First-principles data

HSEsol predicts that CuAuLu2 [Pmc2_1, orthorhombic] has a DOS within ~0.2 eV of EF of 0.554 states/eV per atom.

hybrid DFT (HSE06) gives wolframite-type iron(III) niobate (+2% equibiaxial strain in (001)) a highest spin moment of any atom of 4.237 Bohr magnetons.

HSEsol predicts that CrCoPt6 [P4mm] (-2% biaxial strain in the (001) plane) has a DOS within ~0.4 eV of EF of 0.617 states/eV per atom and a highest spin moment of any atom of 3.494 Bohr magnetons.

DFT (PBEsol) predicts that CeGa [Cmcm] (+1% biaxial strain in the (001) plane) has an a-axis lattice constant of 4.332 Å, a cell parameter along the b axis of 11.14 Å, a lattice parameter c of 4.042 Å, a calculated density of 7.146 g/cc, an average nearest-neighbour interatomic distance of 2.826 Å and a minimum first-shell distance around Ga of 2.575 Å. Experiment gives CeGa (Cmcm) a = 4.473, b = 11.339, c = 4.201 Å (on the paper's own axes).

CAM-B3LYP+SOC predicts that RbLuTe2 [P63/mmc] has an incompressibility of 30 GPa.

DFT (LDA) gives Cu2SnSeTe2 [Cmc21] a DOS within ~0.4 eV of EF of 0.373 states/eV per atom.

MS-B86bl gives GaAl2Sb3 [P3m1] (P3m1 order with 33% unlike pairs) (remark: doubtful: the differences between the cells may be largely numerical noise or rounding) a ΔE relative to the P63mc configuration of 0.234 meV atom⁻¹.

MS-PBEl predicts that Al4Cu2CoTa [P4/mmm, tetragonal] (remark: doubtful: it includes the strain energy of another functional's geometry) has an E_f of -0.2 eV atom⁻¹.

rVV10 predicts that CO2 [P42/mnm] has a relative energy E_rel (reference: Pa-3 structure) of 7.15 meV atom⁻¹.

DFT (r2SCAN) gives copper(II) tantalate (CuTa2O6) [P4_2/mnm, tetragonal] (-4.5% uniaxial strain parallel to [110]) a mean atomic volume of 11 A^3/atom.

hybrid DFT (HSE06) predicts that SnAu6Sr2 [C2/m, monoclinic] has an E_f of -0.5 eV atom⁻¹.

DFT (LDA) gives KVN2 [Fd-3m] an effective mass of electrons of 0.19 m_0.

DFT (PBEsol) predicts that BiAsTe [Pnma, orthorhombic] has a Voigt–Reuss–Hill shear modulus of 23.77 GPa, an E_VRH of 58.36 GPa, a Poisson's ratio (Voigt–Reuss–Hill average) of 0.228, a longitudinal acoustic velocity (polycrystalline average) of 2.898 km s⁻¹, a transverse elastic wave velocity in the polycrystal of 1.721 km s⁻¹ and an elastic-constant Debye temperature TD of 186.0 K.

MGGAC predicts that Hg3S2Te [P6_3mc, hexagonal] (keeping the Cd3S2Te lattice) has a calculated energy gap of 0.0 eV.

DFT (r2SCAN) gives NiPtGe4 [P21212] a mean atomic volume of 17 A^3/atom.

MACE-MPA-0 (machine-learned potential) predicts that ZnSnSeTe [Amm2] (remark: doubtful: it includes the strain energy of another functional's geometry) has an E_f of -0.1 eV atom⁻¹.

rigid-ion Morse (force field) predicts that Sc2CaSiO6 [Cc, monoclinic] has an incompressibility of 103 GPa.

MACE-MPA-0 (machine-learned potential) gives Zn3Ni4Fe [P4/mmm, tetragonal] an E_f of -0.2 eV atom⁻¹.

DFT (LDA) gives Cu2W3Ta [Cmmm, orthorhombic] a DOS within ~0.2 eV of EF of 0.631 states/eV per atom.

DFT (r2SCAN) gives niobium arsenide (NbAs) [I4_1md, tetragonal] (+1.5% [100]/[001] shear strain) an average nearest-neighbour interatomic distance of 2.619 Å, a minimum first-shell distance around As of 2.613 Å and a maximum first-shell As–neighbour separation r_max of 2.637 Å.

LAK predicts that 15R-zinc sulfide (remark: doubtful: it includes the strain energy of another functional's geometry) has an E_f of -1.1 eV atom⁻¹. In experiments on ZnS (sphalerite, F-43m), the formation enthalpy is -206.9 kJ/mol (298 K).

DFT (r2SCAN) predicts that sodium gallate (NaGaO2) [P6_3/mmc, hexagonal] (keeping the CuGaO2 lattice) has a calculated energy gap of 2.2 eV.

hybrid DFT (HSE06) gives K2TeO2F4 [I4/m, tetragonal] an incompressibility of 17 GPa.

MEAM (force field) predicts that Mn5Fe2Co3 [P4/mmm] (+1% biaxial strain in the (100) plane) has a mean atomic volume of 12 A^3/atom.

DFT (r2SCAN) predicts that Nb3Si2 [P4/mbm, tetragonal] (P = 5 GPa) has an a-axis lattice constant of 6.679 Å, a lattice parameter c of 3.470 Å, a calculated density of 7.185 g/cc, an average nearest-neighbour interatomic distance of 2.514 Å, a minimum first-shell distance around Nb of 2.571 Å and a maximum first-shell Nb–neighbour separation r_max of 2.663 Å.

DFT (PBEsol) predicts that Rh6Hf2C [Fm-3m, cubic] has a DOS within ~0.2 eV of EF of 0.649 states/eV per atom, a Voigt–Reuss–Hill shear modulus of 117.8 GPa, an E_VRH of 306.8 GPa, an elastic tensor component C11 of 386.5 GPa, an elastic tensor component C12 of 194.5 GPa and an elastic tensor component C44 of 135.1 GPa.

DFT (LDA) predicts that Ca2AlNbO6 [Fm-3m] has a Poisson's ratio (Voigt–Reuss–Hill average) of 0.259, a longitudinal acoustic velocity (polycrystalline average) of 8.851 km s⁻¹, a transverse elastic wave velocity in the polycrystal of 5.047 km s⁻¹ and an elastic-constant Debye temperature TD of 753.7 K.

WC gives α-tantalum hemicarbide [P-3m1, trigonal] a DOS within ~0.2 eV of EF of 0.241 states/eV per atom and an average vF of 4.431 10⁵ m/s.

MACE-MPA-0 (machine-learned potential) predicts that Pd3CuSn2Sb6 [R-3] has an incompressibility of 71 GPa.

PET-OMat-S+D3(BJ) (machine-learned potential) predicts that Zn2CdMgSe2S2 [Cm, monoclinic] has a Voigt–Reuss–Hill shear modulus of 20.71 GPa, an E_VRH of 55.65 GPa, a Poisson's ratio (Voigt–Reuss–Hill average) of 0.344, a longitudinal acoustic velocity (polycrystalline average) of 4.451 km s⁻¹, a transverse elastic wave velocity in the polycrystal of 2.172 km s⁻¹ and an elastic-constant Debye temperature TD of 254.9 K.

DFT (PBEsol) predicts that PdFeOTe [Pmmn] (spins up-up-down-down) has a calculated energy gap of 0.0 eV.

hybrid DFT (HSE06) gives RhCuCs2F6 [Fm-3m, cubic] a calculated direct gap Eg,dir of 2.663 eV and a median of the optical transition energies of 12.33 eV.